Computed values

With GW (G0W0@r²SCAN), we obtain for Al$_2$Cu$_2$Se$_3$S (C2, no. 5) a calculated energy gap of 2.64 eV.

Experiment gives NiPS3 (C2/m) an optical gap of 1.8 eV (roughly, the onset of absorption above weak d–d peaks, between 10 and 400 K, by spectroscopic ellipsometry, on a single crystal). Calculations on NiPS$_3$ (C2/m, no. 12) (at the r2SCAN+rVV10 geometry) with r²SCAN+DMFT on the frontier bands at 600 K, paramagnetic yield a calculated energy gap of 2.00 eV.